When monoclinic Sn2Cd2AsP3 in C2, No. 5 is calculated with DD-r2SCANH with spin-orbit coupling, the calculated Eg is 0.99 eV.

When cubic SrAl2O4 (strontium aluminate) in Fd-3m, No. 227 is calculated with hybrid DFT (HSE06), the calculated Eg is 5.00 eV. As measured, SrAl2O4 (P21) has a band gap of 6.5 eV.

We ran hybrid DFT (HSE06) on La2O2(CO3) in Ama2 and found that its calculated Eg is 5.49 eV.

We ran DFT (r2SCAN) on tetragonal Ir3WTi4 in I4/mmm, No. 139 and found that its calculated Eg is 0.00 eV.

We ran hybrid DFT (HSE06) on rhombohedral NaTlTi4P6O24 in R-3, No. 148 and found that its calculated Eg is 3.96 eV.

When Mo32SeS63 in P3m1 is calculated with hybrid DFT (HSE06), the calculated Eg is 1.46 eV.

We ran DFT (r2SCAN) on hexagonal Pt3Mg5 in P63/mcm, No. 193 and found that its calculated Eg is 0.00 eV.

We ran HSE06+D3 on orthorhombic Tm2S3 (thulium sesquisulfide) in Pnma, No. 62 (remark: 4f levels left out) and found that its calculated Eg is 1.22 eV. In the lab, Tm2S3 (cubic) shows a band gap of 2.43 eV.

When tetragonal Ti2SrRaO6 in P4/mmm, No. 123 is calculated with hybrid DFT (HSE06), the calculated Eg is 3.28 eV.

We ran hybrid DFT (HSE06) on xenotime-type dysprosium arsenate (remark: 4f levels left out) and found that its calculated Eg is 6.05 eV.

We ran hybrid DFT (HSE06) on Sm2O3 in C2/m (remark: 4f levels left out) and found that its calculated Eg is 5.26 eV. Measurements on Sm2O3 (B-form, C2/m) find an optical gap of 5.04 eV (film, 298 K, UV absorption edge).

When M'-type lutetium tantalate is calculated with hybrid DFT (HSE06), the calculated Eg is 5.75 eV.